| formula | space group | system | functional | remark | result | observed |
|---|---|---|---|---|---|---|
| cubic ordered Na₀.₇₅Li₀.₂₅I | P4̄3m, No. 215 | - | vdW-DF | - | elastic modulus C44 4.62 GPa | - |
| cubic nickel (Ni) | Fm3̄m, No. 225 | - | DFT (PBEsol) | - | elastic modulus C44 152.0 GPa; highest spin magnetic moment among all atomic sites 0.709 μB | C44 124.7 GPa (single crystal, 293 K, adiabatic), ordered moment 0.62 μB (for Ni, neutron scattering) |
| Al3P2As | P3m1 | - | GFN1-xTB (tight binding) | - | elastic modulus C44 29.79 GPa; isotropic Poisson ratio (VRH) 0.286; Vickers hardness H_V from an empirical formula 5.214 GPa; longitudinal sound velocity v_l (polycrystalline) 6.407 km/s; v_t (polycrystal) 3.506 km/s; Debye temperature from elastic wave velocities 418.8 K | - |
| tetragonal Rh₂LuAs₂ | P4/nmm, No. 129 | - | MACE-MPA-0 (machine-learned potential) | doubtful: it relaxed to a cell whose proportions differ from the given one's by over 8% | elastic modulus C44 16.33 GPa; isotropic Poisson ratio (VRH) 0.443; longitudinal sound velocity v_l (polycrystalline) 3.787 km/s; v_t (polycrystal) 1.214 km/s; Debye temperature from elastic wave velocities 157.4 K | - |
| trigonal ordered Al₁.₅Ga₁.₅N₂As | P3m1, No. 156 | - | PET-MAD-S 1.6 (machine-learned potential) | - | elastic modulus C44 57.83 GPa | - |
| trigonal AlZrN | P31m, No. 157 | - | MACE-MPA-0 (machine-learned potential) | - | elastic modulus C44 40.46 GPa | - |
| tetragonal ordered In₀.₈Ga₀.₂As | I4̄m2, No. 119 | - | PET-OMAD-S (machine-learned potential) | - | elastic modulus C44 34.48 GPa; isotropic Poisson ratio (VRH) 0.295; Vickers hardness H_V from an empirical formula 3.855 GPa; longitudinal sound velocity v_l (polycrystalline) 3.981 km/s; v_t (polycrystal) 2.148 km/s; Debye temperature from elastic wave velocities 237.6 K | - |
| hexagonal hafnium diboride (HfB₂) | P6/mmm, No. 191 | keeping the TiB₂ lattice | SevenNet-l3i5 (machine-learned potential) | - | elastic modulus C44 251.1 GPa; isotropic Poisson ratio (VRH) 0.255; longitudinal sound velocity v_l (polycrystalline) 7.633 km/s; v_t (polycrystal) 4.379 km/s; Debye temperature from elastic wave velocities 707.3 K | unstrained HfB2 (P6/mmm): Poisson's ratio 0.118, Debye temperature 499 K (calorimetric, low temperature, acoustic modes only convention, low-temperature heat capacity) |
| hexagonal AlCrTaC | P6₃mc, No. 186 | - | PET-OMat-S (machine-learned potential) | - | elastic modulus C44 124.5 GPa; isotropic Poisson ratio (VRH) 0.226; longitudinal sound velocity v_l (polycrystalline) 5.905 km/s; v_t (polycrystal) 3.514 km/s; Debye temperature from elastic wave velocities 492.1 K | - |
| hcp cobalt | P6₃/mmc, No. 194 | - | DFT (LDA) | - | elastic modulus C44 119.3 GPa; highest spin magnetic moment among all atomic sites 1.490 μB; isotropic Poisson ratio (VRH) 0.292; longitudinal sound velocity v_l (polycrystalline) 6.771 km/s; v_t (polycrystal) 3.670 km/s; Debye temperature from elastic wave velocities 565.9 K | C44 75.3 GPa (hexagonal, single crystal, 298 K, adiabatic), ordered moment 1.71 μB (powder, for Co), Poisson's ratio 0.32 (α (hexagonal)), longitudinal speed of sound 5.73 km/s (polycrystal), transverse speed of sound 3000 m/s, Debye temperature 460 K (calorimetric) |
| trigonal Ni₅Co₆Ru₃ | P3m1, No. 156 | - | SevenNet-0 (machine-learned potential) | - | elastic modulus C44 54.97 GPa | - |
| rhombohedral CrCdTe₂ | R3m, No. 160 | - | PET-OMat-S (machine-learned potential) | - | elastic modulus C44 7.41 GPa; isotropic Poisson ratio (VRH) 0.402; longitudinal sound velocity v_l (polycrystalline) 3.045 km/s; v_t (polycrystal) 1.232 km/s; Debye temperature from elastic wave velocities 129.2 K | - |
| Mg3Lu | Pm-3m | - | r2SCAN+rVV10 | - | elastic modulus C44 46.11 GPa; isotropic Poisson ratio (VRH) 0.353 | - |
| rhombohedral Al₄Ni₃Pt | R3, No. 146 | - | MACE-MPA-0 (machine-learned potential) | - | elastic modulus C44 79.54 GPa | - |
| tetragonal Ni₂PdAu | I4̄m2, No. 119 | - | PET-OMat-S (machine-learned potential) | - | elastic modulus C44 62.22 GPa; isotropic Poisson ratio (VRH) 0.411 | - |
| In2GaPSb2 | I-4m2 | - | PET-OMAD-S (machine-learned potential) | - | elastic modulus C44 32.75 GPa; isotropic Poisson ratio (VRH) 0.286; Vickers hardness H_V from an empirical formula 3.778 GPa; longitudinal sound velocity v_l (polycrystalline) 3.928 km/s; v_t (polycrystal) 2.150 km/s; Debye temperature from elastic wave velocities 231.4 K | - |
| L12 PtNi₃ | Pm3̄m, No. 221 | - | DFT (PBE) | - | elastic modulus C44 121.7 GPa; highest spin magnetic moment among all atomic sites 0.742 μB; isotropic Poisson ratio (VRH) 0.306; longitudinal sound velocity v_l (polycrystalline) 4.970 km/s; v_t (polycrystal) 2.629 km/s; Debye temperature from elastic wave velocities 379.4 K | - |
| LaRu2Zn | P63/mmc | - | MACE-MPA-0 (machine-learned potential) | - | elastic modulus C44 23.58 GPa; isotropic Poisson ratio (VRH) 0.445 | - |
| trigonal ordered Ga₀.₅Al₀.₅P | P3m1, No. 156 | - | MACE-MPA-0 (machine-learned potential) | - | elastic modulus C44 36.88 GPa; isotropic Poisson ratio (VRH) 0.286; Vickers hardness H_V from an empirical formula 6.594 GPa; longitudinal sound velocity v_l (polycrystalline) 6.805 km/s; v_t (polycrystal) 3.726 km/s; Debye temperature from elastic wave velocities 448.8 K | - |
| hexagonal ordered InGa₀.₅Al₀.₅Se₃ | P6̄m2, No. 187 | - | PBE+D3(BJ)-ATM | - | elastic modulus C44 28.73 GPa; isotropic Poisson ratio (VRH) 0.360; longitudinal sound velocity v_l (polycrystalline) 4.016 km/s; v_t (polycrystal) 1.881 km/s; Debye temperature from elastic wave velocities 216.8 K | - |
| tetragonal NbVSr₂O₆ | P4/mmm, No. 123 | - | PET-OMat-S (machine-learned potential) | - | elastic modulus C44 78.12 GPa | - |
| trigonal AlGaYN₃ | P3m1, No. 156 | - | PET-MAD-S 1.6+D3(BJ) (machine-learned potential) | - | elastic modulus C44 93.13 GPa | - |
| trigonal B₂NP | P3m1, No. 156 | - | PET-OMat-S (machine-learned potential) | - | elastic modulus C44 163.5 GPa | - |
| trigonal Cd₂SrF₆ | P3̄m1, No. 164 | keeping the SrCa₂F₆ lattice | SevenNet-l3i5 (machine-learned potential) | - | elastic modulus C44 35.63 GPa; isotropic Poisson ratio (VRH) 0.357; longitudinal sound velocity v_l (polycrystalline) 4.690 km/s; v_t (polycrystal) 2.211 km/s; Debye temperature from elastic wave velocities 301.0 K | - |